YMoN3 in C2/c, No. 15 | r2SCAN | V/N: 15 Å^3/atom
TlMnF4 in C2/c, No. 15 | r²SCAN+U | V/N: 15 Å^3/atom
ZnCoON in P4/nmm, No. 129 | r2SCAN | V/N: 12 Å^3/atom
Mg2ZnWO6 in R3, No. 146 | r2SCAN | V/N: 11 Å^3/atom
Pb2TmSbO6 in R-3, No. 148 | r2SCAN | V/N: 14 Å^3/atom
ferrite (Fe) | r2SCAN | V/N: 12 Å^3/atom; vs expt.: volume 11.84 Å³/atom (diffraction)
alpha-LiIO3 | r2SCAN | V/N: 13 Å^3/atom; vs expt.: volume 13.44 Å³/atom (diffraction)
Sc3SbTe3 in I4_132, No. 214 | r²SCAN+rVV10 | V/N: 28 Å^3/atom
V8Au in I4/mmm, No. 139 | r2SCAN | V/N: 14 Å^3/atom
NaCoZr2F11 in C2/m, No. 12 | r²SCAN+U | V/N: 14 Å^3/atom; vs expt.: volume 13.98 Å³/atom (293 K, diffraction)
Er(SeO3)Cl in Pnma, No. 62 | r2SCAN | V/N: 18 Å^3/atom; vs expt.: volume 17.99 Å³/atom (diffraction)
chalcopyrite BeSiN2 in I-42d, No. 122 | r2SCAN | V/N: 8 Å^3/atom; vs expt.: BeSiN2 (Pna21): volume 8.36 Å³/atom (diffraction)
SrCl2·6H2O in P321, No. 150 | r²SCAN+rVV10 | V/N: 10 Å^3/atom; vs expt.: volume 10.78 Å³/atom (diffraction)
Mo2BC in Cmcm, No. 63 | r2SCAN | V/N: 10 Å^3/atom
Ho2Sn2O7 in Fd-3m | r2SCAN | V/N: 13 Å^3/atom
Cs2CdV2O6Cl2 in Cm, No. 8 | r2SCAN | V/N: 21 Å^3/atom
La2Cu(SeO3)4 in P2_1/c, No. 14 | r2SCAN | V/N: 16 Å^3/atom
Ca3AgO4 in Pm-3m, No. 221 | r2SCAN | V/N: 13 Å^3/atom
CuMg3O4 in Cmmm, No. 65 | r2SCAN | V/N: 9 Å^3/atom
SrAlTaO5 in C2/c, No. 15 | r2SCAN | V/N: 13 Å^3/atom
BaCuO2 in Cmcm, No. 63 | r2SCAN | V/N: 16 Å^3/atom
ζ-Mn2N | r2SCAN | V/N: 11 Å^3/atom
Rb2NiF4 in I4/mmm | r²SCAN+U | V/N: 16 Å^3/atom
BaI2 in P-62m, No. 189 | r²SCAN+rVV10 | V/N: 41 Å^3/atom; vs expt.: BaI2 (Pnma): volume 42.18 Å³/atom (diffraction)
ThNI in P4/nmm, No. 129 | r²SCAN+rVV10 | V/N: 26 Å^3/atom
V9O17 in P-1 | r²SCAN+U | V/N: 10 Å^3/atom; vs expt.: volume 9.96 Å³/atom (diffraction)
GdCrO4 in I4_122, No. 98 | r²SCAN+U | V/N: 14 Å^3/atom; vs expt.: GdCrO4 (I41/amd): volume 13.66 Å³/atom (diffraction)
Au2O(SeO3)2 in Pba2, No. 32 | r²SCAN+rVV10 | V/N: 14 Å^3/atom; vs expt.: volume 14.18 Å³/atom (diffraction)
SrZnAsO in P-3m1 | r2SCAN | V/N: 20 Å^3/atom
Cs2LaCuBr6 in P-3m1, No. 164 | r²SCAN+rVV10 | V/N: 34 Å^3/atom
Li2Ta4O11 in R-3c, No. 167 | r2SCAN | V/N: 12 Å^3/atom
BaLu6Ge7O24 in P21/m | r2SCAN | V/N: 14 Å^3/atom; vs expt.: volume 13.76 Å³/atom (298 K, diffraction)